cubic Sr2CoWO6 (Fm-3m, cubic) / HSEsol / largest local spin magnetic moment μ_spin 2.722 μB [experiment: Sr2CoWO6 (P21/c): ordered moment 2.35 μB (powder, for Co, 4 K, neutron diffraction)]
tetragonal Cs2KCrBrCl5 (I4mm, tetragonal) / r²SCAN / atomic volume 31.2 Å3/atom
monoclinic Sr6AsP2At3 (C2/m, monoclinic), -1% uniaxial deformation along [100] / PET-MAD-S 1.6 (machine-learned potential) / atomic volume 37.1 Å3/atom
6R-TaS2 (R3m), -3% biaxial strain in the (0001) plane / rev-vdW-DF2 / theoretical electronic band gap 0.00 eV
hexagonal CaZnSi (P-6m2, hexagonal) / HSE06 / atomic volume 21.8 Å3/atom
2H-BaNiO3 (P6_3/mmc, hexagonal), +2% (11-20) biaxial strain / PBEsol / hole effective mass (harmonic mean over directions) 1.947 m0 / energy difference ΔE with respect to the unstrained lattice 6.203 meV per atom / mean in-plane normal stress in the tension-positive convention 3.998 GPa
CrPt5 (Pm), on the lattice of CrAu5 / BEEF-vdW / near-Fermi-level density of states (DOS, window half-width ≈ 0.4 eV) 1.368 states/eV per atom / largest local spin magnetic moment μ_spin 3.031 μB
orthorhombic TiMnFePt (Pmmm, orthorhombic), +2.4% uniaxial deformation along [001] / PBEsol / net spin moment 1.10 μ_B/atom
cubic MnRh7 (Fm-3m, cubic) / BEEF-vdW / net spin moment 0.00 μ_B/atom
cubic Pt7Pb (Fm-3m, cubic), constrained to the Pt7Ge lattice / r²SCAN / K0 315 GPa
rhombohedral Ba2BiSbO6, -0.5% (0001) biaxial strain / r²SCAN / atomic volume 15.6 Å3/atom [experiment: unstrained Ba2BiSbO6 (R-3): volume 15.66 Å³/atom (diffraction)]
LiLa2FeO6 (R-3), -3% biaxial strain in the (11-20) plane / PBEsol+SOC (remark: not the ground state) / net spin moment 0.30 μ_B/atom